First-principles data

TiTaNiAu (P4mm) was studied in DFT-LDA, where its DOS near E_F (about ±0.2 eV) equals 0.505 states/eV per atom and its ⟨v_F⟩ equals 4.404 10⁵ m/s.
Within vdW-DF2, SrAuZn3 (I4mm) is found to have a formation energy from the elements of -0.51 eV/atom.
Within SG4, ScZr2HgN (P4/mmm) is found to have an elastic constant C33 of 254.7 GPa, an elastic constant C44 of 88.75 GPa, a Poisson's ratio (Voigt–Reuss–Hill average) of 0.255, a polycrystalline longitudinal elastic wave velocity v_l of 5.573 km/s, a polycrystalline transverse sound velocity of 3.195 km/s and a Debye temperature Θ_D from the average sound velocity of 408.0 K.
FeP (I41md) was studied in CHGNet 0.3.0 (machine-learned potential), where its atomic volume equals 11.4 Å3/atom. Experiment gives FeP (Pna21) a volume of 11.65 Å³/atom (diffraction).
Within r2SCAN+D4, Li3Cu (Pmm2) is found to have an atomic volume of 14.8 Å3/atom.
Within PET-OMat-S (machine-learned potential), MnFeF6 (R-3) (remark: not the ground state; without LO-TO splitting) is found to have a top zone-centre optical mode of 574 cm-1.
Ba2RuSnO6 (P4/mmm) was studied in DFT (PBEsol), where its calculated band gap equals 0.00 eV.
Within r2SCAN meta-GGA, HgBeC4N4S4 (I-4) (remark: doubtful: two programs disagree under PBEsol) is found to have an atomic volume of 19.4 Å3/atom.
Within rVV10, HfCu3 (Pm-3m) is found to have a formation energy from the elements of 0.08 eV/atom.
In4AlSb3P2 (Cm) (+1% biaxial strain in the (001) plane, other dimensions held) was studied in DFT (PBEsol), where its strain energy equals 2.070 meV per atom and its average in-plane stress (tensile positive) equals 1.109 GPa.
Ti4IrAu (P4/mmm) (on the lattice of Ti4IrCu) was studied in r2SCAN meta-GGA, where its lowest zone-centre optic mode frequency (negative when imaginary) equals 80.24 cm-1.
Within r2SCAN meta-GGA, CaAl3Zn (I4mm) is found to have an e-ph resistivity at 300 K (I ∥ ab) of 7.794 μΩ·cm, an e-ph resistivity at 300 K (I ∥ c) of 38.43 μΩ·cm, an electron-phonon coupling parameter of 0.238 and a 300 K electron mean free path of 21.31 nm.